DFT results

[rev-vdW-DF2] ordered GaTe₀.₅Se₀.₅ (R3m, #160): minimum optical phonon frequency ω_min at the Γ point (imaginary modes negative) = 48.91 cm⁻¹
[SevenNet-0 (machine-learned potential)] MgCdHF3 (Cmcm): minimum optical phonon frequency ω_min at the Γ point (imaginary modes negative) = 71.56 cm⁻¹
[DFT (PBE)] NbCuCo2 (P4/mmm): minimum optical phonon frequency ω_min at the Γ point (imaginary modes negative) = 155.9 cm⁻¹
[PET-OMat-S (machine-learned potential)] Bi₂HgPb (P4/mmm, #123): minimum optical phonon frequency ω_min at the Γ point (imaginary modes negative) = 34.04 cm⁻¹
[DFT (PBE)] N₃Sc₂Y (Cmcm, #63): minimum optical phonon frequency ω_min at the Γ point (imaginary modes negative) = 78.56 cm⁻¹
[PET-OMat-S (machine-learned potential)] Mo₂P₄TaW (Pmm2, #25): minimum optical phonon frequency ω_min at the Γ point (imaginary modes negative) = 72.94 cm⁻¹
[DFT (PBEsol)] AgIn₂LiTe₄ (I-4, #82): minimum optical phonon frequency ω_min at the Γ point (imaginary modes negative) = 33.78 cm⁻¹
[PET-OMat-S (machine-learned potential)] ordered RuGe₀.₅Si₀.₅ (P2₁, #4), +1.5% uniaxial strain along [010], other dimensions held: minimum optical phonon frequency ω_min at the Γ point (imaginary modes negative) = 117.3 cm⁻¹
[MACE-MPA-0 (machine-learned potential)] gamma-CMo: minimum optical phonon frequency ω_min at the Γ point (imaginary modes negative) = 441.3 cm⁻¹
[DFT-LDA] O₂SnZn (P4/nmm, #129): minimum optical phonon frequency ω_min at the Γ point (imaginary modes negative) = -121.0 cm⁻¹
[MACE-MPA-0 (machine-learned potential)] La₂Lu₂O₉Y₂ (P3m1, #156): minimum optical phonon frequency ω_min at the Γ point (imaginary modes negative) = 42.25 cm⁻¹
[CHGNet 0.3.0 (machine-learned potential)] AsAuCa₂ (Fm-3m, #225), -3% biaxial strain in the (110) plane: minimum optical phonon frequency ω_min at the Γ point (imaginary modes negative) = 17.81 cm⁻¹
[MACE-MPA-0 (machine-learned potential)] ordered Mg₀.₂₅Zn₀.₇₅Se (Cm, #8): minimum optical phonon frequency ω_min at the Γ point (imaginary modes negative) = 50.81 cm⁻¹
[SevenNet-0 (machine-learned potential)] ordered Mg₀.₅Zn₀.₅Zr₂O₅ (Amm2, #38): minimum optical phonon frequency ω_min at the Γ point (imaginary modes negative) = 65.52 cm⁻¹
[DFT (PBEsol)] As₂Te₃, isolated sheet, +1.5% uniaxial strain along a shortest lattice vector, other dimensions held: minimum optical phonon frequency ω_min at the Γ point (imaginary modes negative) = 37.20 cm⁻¹
[DFT (PBEsol)] ordered Ge₀.₇₅Si₀.₂₅O₂ (Cmmm, #65), +3% biaxial strain in the (001) plane, other dimensions held: minimum optical phonon frequency ω_min at the Γ point (imaginary modes negative) = 153.7 cm⁻¹, mean high-frequency relative permittivity = 4.336, mean long-wavelength refractive index = 2.082
[DFT (PBEsol)] rutile GeO₂ (P4₂/mnm, #136), -1% biaxial strain in the (001) plane: minimum optical phonon frequency ω_min at the Γ point (imaginary modes negative) = 148.2 cm⁻¹, mean high-frequency relative permittivity = 4.366, mean long-wavelength refractive index = 2.090; vs experimental value: unstrained GeO2 (P42/mnm): electronic permittivity = 4.1 (in the basal plane); unstrained GeO2 (tetragonal, rutile, P42/mnm): refractive index = 2.05
[DFT (PBEsol)] Hf2N2S (P63/mmc): minimum optical phonon frequency ω_min at the Γ point (imaginary modes negative) = 53.46 cm⁻¹
[DFT (PBE)] InO₃Sc (R3c, #161): minimum optical phonon frequency ω_min at the Γ point (imaginary modes negative) = 132.5 cm⁻¹
[PBE+D3(BJ)] 1T-S₂Sn, +3.6% shear strain between [1-100] and [0001]: minimum optical phonon frequency ω_min at the Γ point (imaginary modes negative) = 199.2 cm⁻¹
[PET-OMat-S (machine-learned potential)] spinel CdCr2S4 (Fd-3m), -1% biaxial strain in the (001) plane: minimum optical phonon frequency ω_min at the Γ point (imaginary modes negative) = 88.62 cm⁻¹
[GFN1-xTB (tight binding)] B₃GaN₂P₂ (Imm2, #44), +1.6% biaxial strain in the (010) plane: minimum optical phonon frequency ω_min at the Γ point (imaginary modes negative) = -190.3 cm⁻¹
[SevenNet-l3i5 (machine-learned potential)] TaNbNi6 (Pmm2): minimum optical phonon frequency ω_min at the Γ point (imaginary modes negative) = 105.1 cm⁻¹
[SevenNet-l3i5 (machine-learned potential)] Ge₂Si₆TaW₃ (C2/m, #12): minimum optical phonon frequency ω_min at the Γ point (imaginary modes negative) = 77.97 cm⁻¹
[PET-OMat-S (machine-learned potential)] cubic CaZrO3 (Pm-3m), at 3 GPa: minimum optical phonon frequency ω_min at the Γ point (imaginary modes negative) = -169.6 cm⁻¹
[PBE+D3(BJ)] GeSSe (P3m1, #156), on the lattice of SnSSe: minimum optical phonon frequency ω_min at the Γ point (imaginary modes negative) = 131.6 cm⁻¹
[MACE-MPA-0 (machine-learned potential)] FeCo2Pd2 (I4/mmm): minimum optical phonon frequency ω_min at the Γ point (imaginary modes negative) = 89.94 cm⁻¹
[PET-MAD-S 1.6 (machine-learned potential)] ordered Ta₀.₄Nb₀.₆P (R-3m, #166): minimum optical phonon frequency ω_min at the Γ point (imaginary modes negative) = 49.61 cm⁻¹
[vdW-DF2] 1T-HfS₂ (P-3m1, #164): minimum optical phonon frequency ω_min at the Γ point (imaginary modes negative) = 110.3 cm⁻¹
[DFT (PBE)] ClLuO (P4/nmm, #129): minimum optical phonon frequency ω_min at the Γ point (imaginary modes negative) = 53.79 cm⁻¹, mean high-frequency relative permittivity = 3.670, mean long-wavelength refractive index = 1.916
[PET-OMat-S (machine-learned potential)] B₄Fe₂Ta (Immm, #71): minimum optical phonon frequency ω_min at the Γ point (imaginary modes negative) = 174.7 cm⁻¹
[rigid-ion Morse (force field)] O₆SnSr₂Zr (I4/m, #87): minimum optical phonon frequency ω_min at the Γ point (imaginary modes negative) = -45.16 cm⁻¹